Calculated properties

MgIr2Sn2 (P-3m1)
functional: r²SCAN
density of states within about 0.2 eV of the Fermi level: 0.376 states/eV per atom
Drude plasma energy (mean over directions): 5.228 eV
Drude plasma energy (in the basal plane): 5.624 eV
Drude plasma energy (along c): 4.329 eV
resistivity times mean free path, ρλ (mean over directions): 13.19 10⁻¹⁶ Ω m²
resistivity times mean free path, ρλ (in the basal plane): 11.28 10⁻¹⁶ Ω m²

parascandolaite (potassium magnesium fluoride), shear strain of +1.12% between the [001] and [110] directions
functional: r²SCAN
lowest optical phonon at the zone centre (negative if imaginary): 161.3 cm⁻¹
mean lattice thermal conductivity at 300 K: 7.790 W/(m K)
mean lattice thermal conductivity at 300 K with a single isotope of each element: 7.862 W/(m K)
measured: unstrained KMgF3 (Pm-3m): thermal conductivity = 10 W/(m K) (295 K)

SbTe5 (P2/m)
functional: HSE
remark: doubtful: the k-mesh, or the interpolation on it, may be too coarse
density of states within about 0.2 eV of the Fermi level: 0.368 states/eV per atom

Ca2AuAg (Fm-3m)
functional: LDA
density of states within about 0.2 eV of the Fermi level: 0.715 states/eV per atom
mean Fermi velocity: 6.233 10⁵ m/s